Computed values

PET-OMat-S (machine-learned potential) run on orthorhombic V₂Au (Fmmm, No. 69) finished: V/N = 14.9 A^3/atom
DFT-PBEsol run on trigonal AlGeP (P3m1, No. 156) finished: V/N = 21.4 A^3/atom
DFT-PBEsol run on cubic Cu₃SbS₄ (P4̄3m, No. 215), magnesium replacing copper, 1 in every 12 substituted finished: electronic DOS in a window of about ±0.4 eV centered on the Fermi energy = 0.332 states/eV per atom
DFT-HSE06 run on monoclinic Mo₂As₃ (C2/m, No. 12) finished: calculated band gap = 0.00 eV
AM05 run on monoclinic Pb₂CN₂Cl₂ (C2/m, No. 12) (remark: doubtful: it includes the strain energy of another functional's geometry) finished: formation energy per atom = -0.45 eV atom⁻¹
DFT-r2SCAN run on rhombohedral BaSbO₃ (R3̄, No. 148) finished: formation energy per atom = -2.27 eV atom⁻¹
v2-sregTM run on orthorhombic Co₃Cu₂Al₈ (Cmmm, No. 65), (110) slab, 19.6 Å thick finished: electronic DOS in a window of about ±0.2 eV centered on the Fermi energy = 0.381 states/eV per atom
CAM-B3LYP run on BaMgBiF (P4/nmm), Cl substituting for F, 1 in 8 finished: calculated width of the largest electronic gap close to EF = 4.393 eV, calculated ε(lowest unoccupied) − ε(highest occupied) = 4.393 eV; vs experiment: undoped BaMgBiF (LaOAgS-type (1111) tetragonal, P4/nmm): band gap = 0.9 eV (powder, diffuse reflectance)
SG4 run on Mg4PdAg2Sn (R-3m), neutral Sn-on-Mg antisite (14-fold site), 32-atom cell finished: electronic DOS in a window of about ±0.4 eV centered on the Fermi energy = 0.298 states/eV per atom
r2SCAN+D3(BJ)-ATM run on hexagonal Ti₅Si₃, tungsten replacing silicon, 1 in every 12 substituted finished: electronic DOS in a window of about ±0.4 eV centered on the Fermi energy = 0.710 states/eV per atom
GLLB-SC run on orthorhombic ZnSiN₂, bromine replacing nitrogen (site 1 of 2), doped with 12.5% bromine (remark: doubtful: the cells may differ in a second way, such as a distortion that only some of them made, so their differences needn't come from the stated change) finished: calculated width of the largest electronic gap close to EF = 1.694 eV, calculated ε(lowest unoccupied) − ε(highest occupied) = 1.694 eV
r2SCAN+rVV10 run on Zr2ZnAl (I4/mmm), Pb substituting for Al, 1 in 8 finished: electronic DOS in a window of about ±0.4 eV centered on the Fermi energy = 0.686 states/eV per atom
DFT-HSE06 run on NpSb (Fm-3m) finished: V/N = 30.2 A^3/atom; vs experiment: volume = 30.58 Å³/atom (diffraction)
DFT-r2SCAN run on MgLa2Pd2 (P4/mbm) finished: a-axis lattice constant = 7.896 Å, unit-cell edge length c = 4.022 Å; vs experiment: a = 7.821, c = 4.075 Å (Mo2FeB2 type)
DFT-HSE06 run on orthorhombic ordered Ga₀.₇₅Al₀.₂₅P₀.₅Sb₀.₅ (Cmm2, No. 35), tin replacing gallium (site 2 of 2), 1 in every 12 substituted (remark: doubtful: it includes the strain energy of another functional's geometry) finished: energy of substitution = 1.55 eV
DFT-PBEsol run on orthorhombic Ir₄Cu₃Ni (Fmm2, No. 42) finished: calculated band gap = 0.00 eV